La7Pd3 (P63mc): theory against experiment

### Resistivity at 300 K
| source | value | notes |
|---|---|---|
| r²SCAN | 310 μΩ cm | calculated |
| experiment | 201.1 μΩ cm | hexagonal Th7Fe3-type, 300 K, electrical transport |

### Band gap
| source | value | notes |
|---|---|---|
| GGA-PBE | 0.00 eV | calculated |
| r²SCAN | 0.00 eV | calculated |
| optB86b-vdW | 0.00 eV | calculated |
| BEEF-vdW | 0.00 eV | calculated |
| DFT-LDA | 0.00 eV | calculated |
| AM05 | 0.00 eV | calculated |
| experiment | 0 eV | a metal, no gap |

### Superconducting temperature
| source | value | notes |
|---|---|---|
| r²SCAN | 3 K | calculated |
| r²SCAN, by McMillan's formula | 3.2 K | calculated |
| r²SCAN, by Allen and Dynes formula | 3.3 K | calculated |
| experiment | 1.45 K | from the heat capacity's jump, on a polycrystal |

### Debye temperature
| source | value | notes |
|---|---|---|
| r²SCAN | 133 K | calculated |
| experiment | 159 K | hexagonal Th7Fe3-type, calorimetric, heat capacity |